When CuGaSe2 (CGSe) (space group P6_3/mmc) is calculated with r²SCAN, the atomic volume is 22.7 A^3/atom. When CuGaSe2 (I-42d) is measured, the volume is 21.76 Å³/atom (293 K, diffraction).